DFT results

rock salt VO (space group Fm-3m, No. 225) by DFT-r2SCAN (remark: not the ground state; doubtful) => ΔH_f -1.66 eV/atom [experiment: formation enthalpy = -432 kJ/mol (298 K)]
TaC (space group P63mc, No. 186) by PET-OMat-S (machine-learned potential) => cell volume per atom 14.1 A^3/atom [experiment: TaC (Fm-3m): volume = 11.04 Å³/atom (diffraction)]
fluorite-type BaCl2, -1.5% uniaxial deformation along [001] by DFT (LDA) => cell volume per atom 30.1 A^3/atom [experiment: unstrained BaCl2 (Fm-3m): volume = 32.95 Å³/atom (diffraction)]
Zn5S4Se (space group R3m, No. 160) by DFT-PBE => ΔH_f -0.73 eV/atom
HfZr3O8 (space group P-4m2), -1% uniaxial strain along [110] by HSE06@PBE => theoretical electronic band gap 6.18 eV
Zn4SSe2Te (space group Pmm2, No. 25) by PET-OMAD-S+D3(BJ) (machine-learned potential) => cell volume per atom 22.1 A^3/atom
SnGeS4, freestanding sheet, uniaxial strain of +1% in the sheet plane, transverse to the shortest primitive vector by WC => ionization energy 6.87 eV
zinc blende GaSb by PET-OMat-S+D3(BJ) (machine-learned potential) (remark: without LO-TO splitting) => highest phonon wavenumber at q = 0 (without LO–TO splitting) 222 1/cm [experiment: highest zone-centre phonon = 226 cm⁻¹ (by Raman scattering, on a bulk sample)]
YIn2AlO6 (space group R3, No. 146), +1.6% uniaxial deformation along [0001] by DFT-r2SCAN => electron effective mass 0.32 m0
delta-WN, (0001) biaxial strain, ε = +1.2% by DFT-r2SCAN => average DOS within approximately ±0.2 eV of the Fermi level 0.491 states/eV per atom, mean magnitude of the group velocity on the Fermi surface 7.248 10⁵ m/s, strain energy E_s 5.368 meV/atom, average in-plane stress (σ_xx + σ_yy)/2 (tensile > 0) 7.462 GPa
Sc6GaN7 (space group R-3m, No. 166) by PET-OMAD-S (machine-learned potential) => C44 110.5 GPa, ν (Hill average) 0.225, longitudinal wave velocity of the polycrystalline aggregate 8.736 km/s, polycrystalline transverse sound velocity 5.207 km/s, Θ_D (elastic) 774.4 K
CdZnSeTe (space group R3m, No. 160), +2.4% biaxial (10-10) strain at constant perpendicular cell length by MACE-MPA-0 (machine-learned potential) => strain energy E_s 9.707 meV/atom, average in-plane stress (σ_xx + σ_yy)/2 (tensile > 0) 2.045 GPa